Q: What does r²SCAN give for the (010) surface of La3Pt2NiZnSn2 (Amm2) (6.5 Å film)?
A: The ⟨d_NN⟩ is 2.753 angstrom, the slab thickness between the outermost nuclei is 4.907 angstrom and the shortest nearest-neighbor distance is 2.615 angstrom.

Q: What does RS-DDH give for monoclinic Al2Ga3N6Y (P2)?
A: The threshold energy for strong absorption (10 per micrometer) is 4.770 eV, the 589 nm reflectivity is 15.19 %, the RI at 589 nm is 2.278, the extinction coefficient k at 589 nm is 0.000, the RI at 193 nm is 3.006 and the extinction coefficient k at 193 nm is 0.832.

Q: What does SevenNet-l3i5 (machine-learned potential) give for rhombohedral Co3CuMgY (R3m)?
A: The cell volume per atom is 15 Å3/atom.

Q: What does HLE16 give for monoclinic Al4C3 (C2/m)?
A: The threshold energy for strong absorption (10 per micrometer) is 3.784 eV, the 589 nm reflectivity is 23.25 %, the RI at 589 nm is 2.862, the extinction coefficient k at 589 nm is 0.000, the RI at 193 nm is 2.196 and the extinction coefficient k at 193 nm is 2.089.
Experimentally, Al4C3 (phase not stated) has a refractive index of 2.7 (at 589 nm, hexagonal).

Q: What does PET-OMAD-S (machine-learned potential) give for lead substituting for aluminum (PbAl) in tetragonal AlGaNP (P-4m2) (on 1 of 8 sublattice sites)?
A: The substitution energy is 3.2 eV.

Task: estimate the HSEsol result for the (110) surface of ThSe (Pm-3m) (10.2 Å film).
Answer: electronic DOS in a window of about ±0.2 eV centered on the Fermi energy 0.776 states/eV per atom

Q: What does LDA give for triclinic S2Se2VW (P1)?
A: The electronic DOS in a window of about ±0.4 eV centered on the Fermi energy is 0.538 states/eV per atom.

Q: What does rVV10 give for trigonal AuIn3Rh2Y3 (P31m)?
A: The electronic DOS in a window of about ±0.4 eV centered on the Fermi energy is 0.641 states/eV per atom.

Task: estimate the r2SCAN+D3(BJ) result for AlNbO4 (P2).
Answer: E_form -2.9 eV/atom

Task: estimate the PBEsol result for rosiaite (O6PbSb2).
Answer: calculated bandgap energy 1.9 eV
As measured, O6PbSb2 (P-31m) has a band gap of 3.54 eV (powder, UV-vis diffuse reflectance).

Task: estimate the SevenNet-l3i5 (machine-learned potential) result for hexagonal CoFePt (P-6m2).
Answer: polycrystalline shear modulus in the Voigt-Reuss-Hill approximation 94.73 GPa, polycrystalline Young's modulus (Hill) 258.8 GPa, C11 567.2 GPa, C12 336.2 GPa, C13 172.6 GPa and C33 460.7 GPa

Q: What does MACE-MPA-0 (machine-learned potential) give for monoclinic NiPt2TiZr2 (P2_1/m)?
A: The B_0 is 142 GPa.

Task: estimate the r2SCAN+SOC result for the (010) surface of Ti2W (P21/m) (11.2 Å film).
Answer: electronic DOS in a window of about ±0.2 eV centered on the Fermi energy 1.210 states/eV per atom

Task: estimate the PBEsol result for a hexagonal AlCo3(11-20) slab (P-6m2) (6.4-Å-thick slab).
Answer: electronic DOS in a window of about ±0.2 eV centered on the Fermi energy 1.020 states/eV per atom, spin polarisation near the Fermi level -51.05 % and maximum local spin moment 1.880 μ_B

Q: What does r²SCAN give for orthorhombic Ga2LaZn2 (Fmmm)?
A: The electronic DOS in a window of about ±0.4 eV centered on the Fermi energy is 0.322 states/eV per atom.

Task: estimate the PBEsol result for a (100) surface slab of CaPd2Sn (approximately 8 Å thick, indexed in the ordered unit cell, with Al on the outermost Sn sites).
Answer: ⟨d_NN⟩ 2.580 angstrom, z_max − z_min of the atomic positions 6.306 angstrom and minimum distance d_min from a substitution site to any atom in the rest of the slab 2.381 angstrom

Task: estimate the r2SCAN+rVV10 result for orthorhombic Ni2PdV4 (Cmmm).
Answer: cell volume per atom 13 Å3/atom

Task: estimate the r²SCAN result for a monoclinic CuGaV2(0 1 0) slab (P2_1/m) (9.4-Å-thick slab).
Answer: ⟨d_NN⟩ 2.481 angstrom, slab thickness between the outermost nuclei 7.948 angstrom and shortest nearest-neighbor distance 2.425 angstrom

Task: estimate the MS1 result for a two-dimensional structure of orthorhombic GeSSe (Pmm2) (3-layer) (remark: doubtful: the smearing may have much effect on the result).
Answer: calculated minimum vertical band gap 0.271 eV

Q: What does MGGAC give for an orthorhombic In2S3(1 0 0) slab (Imm2) (11.8-Å-thick slab)?
A: The VBM depth below vacuum is 7.1 eV.

Task: estimate the r²SCAN result for tetragonal FeIn2O4 (I4_1/amd).
Answer: spin polarisation near the Fermi level -90.26 % and maximum local spin moment 3.516 μ_B

Task: estimate the PET-OMat-S+D3(BJ) (machine-learned potential) result for cadmium substituting for zinc (CdZn) in tetragonal ordered Zn2Sn0.5Ge0.5O4 (I-4m2) (on 1 of 8 sublattice sites).
Answer: substitution energy 1.0 eV

Task: estimate the rVV10 result for a two-dimensional structure of trigonal BiBrSe (P3m1) (4-layer).
Answer: electron effective mass 0.40 m_0

Task: estimate the PBEsol result for a neutral cesium vacancy defect (VCs) (10-fold site) in tetragonal Cs3F7Ge (P4/mbm) (supercell size: 44 atoms).
Answer: net spin magnetic moment per cell 1 μ_B and maximum local spin moment 0.275 μ_B

Q: What does PBEsol give for tetragonal Co3Rh2 (I4/mmm)?
A: The unit-cell parameter a is 2.599 angstrom, the length of lattice vector c is 17.43 angstrom, the ρ is 10.80 g/cm³, the ⟨d_NN⟩ is 2.487 angstrom and the shortest nearest-neighbor distance is 2.430 angstrom.

Q: What does PET-OMAD-S (machine-learned potential) give for monoclinic Mo6Ta2W (C2/m) (remark: without LO-TO splitting)?
A: The ω_max(Γ) is 250 1/cm.

Task: estimate the rSCAN result for a monoclinic Li3O4Sb(0 1 0) slab (P2/c) (12.2-Å-thick slab).
Answer: VBM depth below vacuum 6.6 eV

Q: What does PBEsol give for the (110) surface of V3Al (P4/mmm) (4.3 Å film)?
A: The electronic DOS in a window of about ±0.2 eV centered on the Fermi energy is 1.519 states/eV per atom.

Q: What does PBEsol+DMFT give for a cubic Au2MnZn(1 1 0) slab (Fm-3m) (8.9-Å-thick slab)?
A: The largest local d moment surviving at long times in the paramagnet is 3.897 μ_B and the largest unscreened (instantaneous) d-shell local moment is 3.958 μ_B.

Task: estimate the HSE06 result for the (11-20) surface of Pt2Pd7 (P-31m) (9.5 Å film).
Answer: calculated bandgap energy 0.0 eV

Task: estimate the LDA result for Bi substituting for Si in β-ZrSi (Cmcm) (1 in 12) (remark: doubtful: it includes the strain energy of another functional's geometry).
Answer: substitution energy 2.9 eV

Task: estimate the PBEsol+DMFT result for iron substituting for cobalt (FeCo) in trigonal CoS (P-3m1) (on 1 of 18 sublattice sites).
Answer: largest local d moment surviving at long times in the paramagnet 0.697 μ_B and largest unscreened (instantaneous) d-shell local moment 1.772 μ_B